Simulation summary

pyrite-type RuS2 / DFT (PBEsol) / density 6.321 g/cm³ / mean distance to the nearest neighbour 2.243 Å / lattice constant a 5.578 Å / mean distance from the S site to its 4 nearest neighbours 2.300 Å; vs experimental value: density 6.248 g/cm³ (pyrite, 298 K, X-ray diffraction), a = 5.609 Å
Ga2PtZr6 (P-62m) / DFT (PBE) / density 7.846 g/cm³ / mean distance to the nearest neighbour 2.850 Å / lattice constant a 7.926 Å / lattice constant c 3.430 Å / mean distance from the Pt site to its 6 nearest neighbours 2.720 Å
SrPbTi2O6 (I-42m) / DFT (PBEsol) / density 6.769 g/cm³ / mean distance to the nearest neighbour 2.097 Å / lattice constant a 5.518 Å / lattice constant c 7.840 Å / mean distance from the Pb site to its 8 nearest neighbours 2.708 Å
HfSc2SiO7 (Cm) / DFT (PBEsol) / density 4.771 g/cm³ / mean distance to the nearest neighbour 1.822 Å / lattice constant a 6.520 Å / lattice constant b 8.645 Å / lattice constant c 5.149 Å / β of the conventional cell 101.6 °
TaTiC2 (P4/mmm) / DFT (PBEsol) / density 10.01 g/cm³ / mean distance to the nearest neighbour 2.186 Å / lattice constant a 3.097 Å / lattice constant c 4.372 Å / mean distance from the Ti site to its 6 nearest neighbours 2.189 Å
baddeleyite-type TiO2 / DFT (PBEsol) / density 4.624 g/cm³ / mean distance to the nearest neighbour 1.914 Å / lattice constant a 4.784 Å / lattice constant b 4.866 Å / lattice constant c 5.004 Å / β of the conventional cell 100.0 °; vs experimental value: density 4.72 g/cm³ (akaogiite)
Ag2CO3 (C2/m) / DFT (PBE) / density 5.442 g/cm³ / mean distance to the nearest neighbour 1.700 Å / lattice constant a 9.277 Å / lattice constant b 5.170 Å / lattice constant c 7.369 Å / β of the conventional cell 107.8 °; vs experimental value: Ag2CO3 (P21/m): density 6.08 g/cm³ (298 K)
Pb2SSe (C2/c) / DFT-LDA / density 8.279 g/cm³ / mean distance to the nearest neighbour 2.955 Å / lattice constant a 14.57 Å / lattice constant b 8.411 Å / lattice constant c 7.292 Å / β of the conventional cell 109.4 °
zinc-blende GaBi (F-43m) / DFT (PBE) / density 6.913 g/cm³ / mean distance to the nearest neighbour 2.791 Å / lattice constant a 6.445 Å / mean distance from the Bi site to its 4 nearest neighbours 2.791 Å
Na6CTe (P-6m2) / DFT (PBE) / density 2.224 g/cm³ / mean distance to the nearest neighbour 2.719 Å / lattice constant a 5.097 Å / lattice constant c 9.210 Å / mean distance from the Na site to its first shell of neighbours 3.107 Å
MoZrS5 (I4mm) / DFT (PBEsol) / density 2.381 g/cm³ / mean distance to the nearest neighbour 2.276 Å / lattice constant a 6.429 Å / lattice constant c 11.72 Å / mean distance from the S site to its 2 nearest neighbours 2.348 Å
Al3P2Sb (P3m1) / DFT (PBEsol) / density 3.164 g/cm³ / mean distance to the nearest neighbour 2.414 Å / lattice constant a 4.021 Å / lattice constant c 9.917 Å / mean distance from the Al site to its 4 nearest neighbours 2.473 Å
Zn2CdMg2Se5 (Imm2) / DFT (r2SCAN) / density 4.509 g/cm³ / mean distance to the nearest neighbour 2.526 Å / lattice constant a 4.137 Å / lattice constant b 4.140 Å / lattice constant c 29.53 Å / mean distance from the Se site to its 4 nearest neighbours 2.543 Å
cubic GeSe / DFT (r2SCAN) / density 5.683 g/cm³ / mean distance to the nearest neighbour 2.808 Å / lattice constant a 5.617 Å / mean distance from the Se site to its 6 nearest neighbours 2.808 Å; vs experimental value: a = 5.73 Å (high-temperature cubic B1); GeSe (orthorhombic, Pnma): density 5.52 g/cm³
Au2Pb (Fd-3m) / DFT (PBE) / density 14.93 g/cm³ / mean distance to the nearest neighbour 3.035 Å / lattice constant a 8.117 Å / mean distance from the Pb site to its 16 nearest neighbours 3.402 Å; vs experimental value: a = 7.93 Å (cF24)
ZrTe2 (Fd-3m) / DFT (PBEsol) / density 6.438 g/cm³ / mean distance to the nearest neighbour 2.885 Å / lattice constant a 11.27 Å / mean distance from the Zr site to its 6 nearest neighbours 2.885 Å; vs experimental value: ZrTe2 (P-3m1): density 6.38 g/cm³